Crystal & Symmetry & System & measured & Theory & Remark & Result \\
\hline
ordered Ge3Sn0.5Si1.5C3 & Pm & +2% biaxial strain in the (001) plane & - & DFT (r2SCAN) & - & volume 14.6 Å³ per atom \\
ordered PbTe0.5Se0.5 & P4/mmm & - & - & AM05 & doubtful & average band velocity magnitude at EF 4.073 10⁵ m/s \\
YIr2Si2 & P4/nmm & +2.4% uniaxial strain along [001], other dimensions held & - & revTPSS & - & density of electronic states g(E) within roughly 0.2 eV on either side of the Fermi level 0.538 states/eV per atom \\
C8H6BrN3O2 & P-1 & +2.4% biaxial strain in the (001) plane & unstrained C8H6BrN3O2 (P-1): volume = 11.27 Å³/atom (298 K, diffraction) & rVV10 & - & volume 10.9 Å³ per atom \\
CaInSb & P63/mmc & at 2 GPa & - & hybrid DFT (HSE06) & - & density of electronic states g(E) within roughly 0.2 eV on either side of the Fermi level 0.430 states/eV per atom \\
Co3Ni7 & Amm2 & -1% uniaxial strain along [100] & - & DFT (PBEsol) & - & cell parameter a 3.438 Å; cell parameter along the b axis 3.487 Å; length of lattice vector c 17.26 Å; density ρ 9.432 g/cm³; mean nearest-neighbor separation 2.428 Å; shortest bond length from Ni to its first coordination sphere 2.419 Å \\
Pd4In3 & R-3 & +0.75% uniaxial strain along [1-100] & - & HSE12s & - & density of electronic states g(E) within roughly 0.4 eV on either side of the Fermi level 0.283 states/eV per atom \\
CrTe (chromium monotelluride) & I-4m2 & - & CrTe (P63/mmc): saturation moment per atom = 1.2 μB & optB86b-vdW & not the ground state & magnetic moment 0.00 Bohr magnetons per atom \\